First-principles data

At the HSE06 level, a copper dopant on a gallium site (site 2 of 2) in β-gallium(III) selenide (1 in 12) shows a calculated widest band gap in the vicinity of the Fermi level of 1.403 eV and a calculated highest occupied to lowest unoccupied eigenvalue gap of 0.000 eV. In experiments on undoped Ga2Se3 (β, Cc), the band gap is 2.04 eV (77 K, indirect, electroabsorption).
At the N12-SX level, a zinc dopant on a nickel site in Y2CoNiO6 in R-3 (1 in 4) shows a calculated widest band gap in the vicinity of the Fermi level of 1.512 eV, a calculated highest occupied to lowest unoccupied eigenvalue gap of 1.512 eV, a total magnetization of the cell of 10 Bohr magnetons and a highest spin moment of any atom of 1.623 Bohr magnetons.
At the DD-RSH-CAM level, Ni substituting for Li in LiNbO2 in P63/mmc (1 in 8) shows a calculated widest band gap in the vicinity of the Fermi level of 2.027 eV, a calculated highest occupied to lowest unoccupied eigenvalue gap of 0.000 eV, a total magnetization of the cell of 1 Bohr magnetons and a highest spin moment of any atom of 1.785 Bohr magnetons.
According to HSE06, Au substituting for Mg in wolframite-type MgWO4 in P2/c (1 in 4) has a calculated widest band gap in the vicinity of the Fermi level of 1.730 eV and a calculated highest occupied to lowest unoccupied eigenvalue gap of 0.000 eV. Measurements on undoped MgWO4 (wolframite, monoclinic, P2/c) find a band gap of 4.06 eV.